DFT results

1. B2 HfRu: optB88-vdW formation energy from the elements -0.86 eV per atom [experiment: formation enthalpy = -0.9514 eV/atom (calorimetry)]